{"compound": "yttrium niobium oxide YNbO4", "space_group": "F-43m", "method": "PBEsol+D3(BJ)-ATM", "static dielectric constant κ": 4.1}
{"compound": "In2Al5Sb4As3", "space_group": "R3m", "system": "at p = 1 GPa", "method": "r2SCAN meta-GGA", "remark": "without LO-TO splitting", "highest-frequency Γ mode without LO–TO splitting [1/cm]": 375}
{"compound": "ordered Mg0.5Hg0.5S", "space_group": "I-42d", "method": "HSE06 hybrid DFT", "formation enthalpy [eV atom⁻¹]": -0.91}
{"compound": "platinum nickel silicide PtNiSi", "space_group": "P3m1", "system": "uniaxial ε_[1-100] = +3.6%, ε_⊥ = 0", "method": "GGA-PBEsol", "room-temperature resistivity [μΩ cm]": 12.3, "lab value": "unstrained PtNiSi (P-62m): resistivity 273 μΩ cm (polycrystal, 300 K, four-probe)"}
{"compound": "LaNiO2", "space_group": "P4/mmm", "system": "-3% biaxial strain in the (100) plane", "method": "LDA (VWN)", "DOS within ~0.2 eV of E_F [states/eV per atom]": 0.310, "Fermi-surface average of v_F [10⁵ m/s]": 4.830, "maximum spin magnetic moment on a single atom [Bohr magnetons]": 0.000}
{"compound": "Y-Zr-Rh compound YZr2Rh3", "space_group": "P4/mmm", "method": "MS-B86bl", "formation enthalpy [eV atom⁻¹]": -0.82}
{"compound": "Cu3Au-type Pt3Sn", "method": "r2SCAN meta-GGA", "minimum optical phonon frequency ω_min at the Γ point (imaginary modes negative) [1/cm]": 86.96}
{"compound": "gold gallium selenide AuGaSe2", "space_group": "P4_2/m", "system": "under biaxial strain of +1% in the (110) plane", "method": "HSE06 hybrid DFT", "lattice parameter c [angstrom]": 6.460, "ρ_calc [g/cm^3]": 5.124, "average nearest-neighbour interatomic distance [angstrom]": 2.430, "distance from selenium to the closest atom in its first coordination shell [angstrom]": 2.423, "maximum distance from Se to its first-shell neighbors [angstrom]": 2.450}
{"compound": "Te", "space_group": "P3_121", "method": "GW (G0W0 from r2SCAN)", "calculated band gap E_g [eV]": 1.05, "lab value": "band gap 0.33 eV"}
{"compound": "delafossite AgInO2", "space_group": "R-3m", "system": "under biaxial strain of +1.6% in the (11-20) plane", "method": "optB88-vdW", "strain energy E_s [meV atom⁻¹]": 5.517, "average in-plane stress (tensile positive) [GPa]": 3.730}
{"compound": "molybdenum tin oxide MoSnO2", "space_group": "C2/m", "method": "LDA+SOC", "net spin moment [μB per atom]": 0.00}
{"compound": "Bi4TeSO12", "space_group": "C222", "method": "MACE-MPA-0+D3(BJ) (machine-learned potential)", "ω_max(Γ) of the simulation cell [1/cm]": 980.9}